PBE predicts that TaNb3W4Mo4 (space group Cm, monoclinic) (-1.5% uniaxial strain parallel to [100]) has an average volume per atom of 16.5 Å^3/atom.
r2SCAN gives Ti3O5 (space group C2/m) (+1% biaxial strain in the (100) plane, other dimensions held) a density of states within about 0.4 eV of the Fermi energy of 0.403 states/eV per atom, an energy difference ΔE with respect to the unstrained lattice of 2.926 meV atom⁻¹ and an average in-plane stress (tensile positive) of 4.688 GPa.
SevenNet-0 (machine-learned potential) gives SrPbSn2O6 (space group P4/mmm) an isotropic shear modulus μ (Hill approximation) of 78.87 GPa, an E_Hill of 200.2 GPa, a single-crystal elastic constant C11 of 270.3 GPa, a single-crystal elastic constant C12 of 82.10 GPa, a single-crystal elastic constant C13 of 81.43 GPa and a single-crystal elastic constant C33 of 268.4 GPa.
PBE gives W3S8 (space group Cmmm, orthorhombic) an average volume per atom of 20.8 Å^3/atom.
PBEsol gives Sc2AlN3 (space group I4/mmm) an isotropic shear modulus μ (Hill approximation) of 166.3 GPa, an E_Hill of 397.7 GPa, a single-crystal elastic constant C11 of 445.4 GPa, a single-crystal elastic constant C12 of 69.43 GPa, a single-crystal elastic constant C13 of 130.0 GPa and a single-crystal elastic constant C33 of 408.0 GPa.
PBEsol gives ZnSe (lattice parameters set to ZnS values) a static dielectric constant ε0 of 8.8. In experiments on unstrained ZnSe (zincblende, F-43m), the static permittivity is 9.2.
PBE gives Fe2CTe (space group Pmc21, orthorhombic) (remark: doubtful: it includes the strain energy of another functional's geometry) a formation energy per atom of 0.62 eV atom⁻¹.
PBEsol predicts that Hf4S5TeSe2 (space group Cm, monoclinic) has an average Hf-site bond length (6 nearest neighbors) of 2.609 Å.
vdW-DF-cx predicts that 1T-PtSe2 ((0001)-plane biaxial strain: -3%, cell clamped out of plane) has a density of states within about 0.2 eV of the Fermi energy of 0.261 states/eV per atom, an average electron speed at the Fermi level of 4.856 10⁵ m/s, an energy difference ΔE with respect to the unstrained lattice of 30.49 meV atom⁻¹ and an average in-plane stress (tensile positive) of -8.493 GPa.
PET-OMat-S (machine-learned potential) gives pyrite-type PdS2 (space group Pa-3) a formation energy per atom of -0.23 eV atom⁻¹. Experimentally, PdS2 (Pbca) has a formation enthalpy of -81.2 kJ/mol, or -0.281 eV/atom (298 K).
rev-vdW-DF2 predicts that a free-standing 2D crystal of NbSe2 has a density of states within about 0.2 eV of the Fermi energy of 0.920 states/eV per atom and an in-plane ⟨Y2D⟩ of 78.94 N/m.
PBE gives NaMnAs (space group P4/nmm, tetragonal) a lattice constant a of 4.106 Å, a lattice parameter c of 7.098 Å, a volumetric mass density of 4.243 g/cm^3, an average nearest-neighbor distance ⟨dNN⟩ of 2.714 Å, a shortest bond length from Na to its first coordination sphere of 3.081 Å and a longest Na bond length in the first coordination shell of 3.570 Å. In experiments on it, a = 4.199 Å (powder, 14 K, neutron diffraction) and the density is 4.09 g/cm³ (Cu2Sb type, measured density).
PBE+rVV10L predicts that a free-standing 2D crystal of In2Te2S (remark: doubtful: it includes the strain energy of another functional's geometry) has a formation energy per atom of -0.22 eV atom⁻¹.
r2SCAN predicts that VSnAs2Cl2 (space group P2/m, monoclinic) (external pressure of 2 GPa) has a density of states within about 0.2 eV of the Fermi energy of 0.493 states/eV per atom, a spin polarization near the Fermi level of 35.52 % and a maximum spin magnetic moment on a single atom of 1.341 μ_B.
PBE+U gives Ga2CrO5 (space group Cmcm, orthorhombic) a lattice constant a of 3.663 Å, a lattice constant b of 9.963 Å and a lattice parameter c of 9.880 Å.
LDA gives ordered MoS1.5Se0.5 (space group P3m1, trigonal) (+3% axial strain along [1-100] at fixed cross-section) (remark: doubtful: it includes the strain energy of another functional's geometry) an energy difference ΔE with respect to the unstrained lattice of 18.00 meV atom⁻¹.